First-principles data

compound  space group  system  functional  remark  result  experiment
ScBi2FeO6  R3  +2.25% biaxial strain in the (0001) plane, other dimensions held  LAK  not the ground state  largest on-site spin moment 4.128 μ_B  -
Fe3SrGe  P4/nmm, No. 129  -  GGA-PBE  -  largest on-site spin moment 2.220 μ_B  -
GaFe3Zr2  P6_3/mmc, No. 194  -  GGA-PBE  -  largest on-site spin moment 1.620 μ_B  -
CoAgP2O7  P2_1, No. 4  -  r2SCAN meta-GGA  -  largest on-site spin moment 2.920 μ_B  -
AlFeBi2O6  C2/m, No. 12  -  HSE06 hybrid DFT  doubtful  largest on-site spin moment 1.881 μ_B  -
MnSrNaO3  Cmce, No. 64  -  PBE+U  -  largest on-site spin moment 3.890 μ_B  -
SnFePb2O6  P4/mmm, No. 123  -  GGA-PBEsol  -  largest on-site spin moment 2.773 μ_B  -
gaspéite (NiCO3)  -  +2% uniaxial strain along [11-20], other dimensions held  r2SCAN meta-GGA  -  largest on-site spin moment 1.688 μ_B; ΔE vs. the undeformed cell 3.032 meV per atom; uniaxial stress σ (positive in tension) 5.896 GPa  NiCO3 (R-3c): ordered moment = 1.9 μB (for Ni, at 4.5 K, by neutron diffraction, on a powder)